At the r²SCAN+D3(BJ) level, C2 Hg1 N2 (I4̄2d, tetragonal) (under an applied pressure of 4 GPa) shows a mean atomic volume of 16.6 Å^3/atom. Experimentally, C2 Hg1 N2 (I-42d) at ambient pressure has a volume of 20.64 Å³/atom (diffraction).
At the DFT-PBEsol level, the strontium zirconium gold antimonide Sr₂ZrAu₃Sb₄ (P4̄m2, tetragonal) shows an electronic DOS in a window of about ±0.2 eV centered on the Fermi energy of 0.473 states/eV per atom.
At the DFT (LDA) level, YFeGa intermetallic (P4/nmm, tetragonal) (remark: doubtful: it includes the strain energy of another functional's geometry) shows a formation energy of -0.40 eV atom⁻¹.
According to PET-OMat-S (machine-learned potential), the lanthanum bismuth telluride LaBiTe (P4/nmm, tetragonal) has an elastic stiffness constant C44 of 21.32 GPa, a Poisson's ratio (Voigt–Reuss–Hill average) of 0.262, a longitudinal sound velocity vl (polycrystalline) of 3.278 km/s, a transverse sound velocity vt of the polycrystalline aggregate of 1.862 km/s and a θD from the mean sound velocity of 191.9 K.
According to TM, Cu3Sn2Sb (P4/mmm) (remark: doubtful) has a 589 nm refractive index of 1.823.
At the DFT-PBEsol level, NbRu₅PtAl₅ intermetallic (I4̄m2, tetragonal) shows a mean atomic volume of 13.7 Å^3/atom.
At the DFT-r2SCAN level, ordered Sn₀.₂Ge₀.₈Se₀.₆Te₀.₄ (I4mm, tetragonal) (+1% isotropic strain within the (110) plane) shows a unit cell dimension a of 4.168 angstrom, a unit cell dimension c of 30.40 angstrom, a crystal density of 5.669 g cm⁻³, an avg. NN distance rNN of 2.680 angstrom, a minimum first-shell coordination distance d_min of Ge of 2.538 angstrom and a maximum first-shell Ge–neighbour separation r_max of 3.428 angstrom.
According to DFT-r2SCAN, C1 Ge1 Si4 Sn2 (Pm, monoclinic) (under an applied pressure of 1.5 GPa) has a computed band gap Eg of 0.00 eV.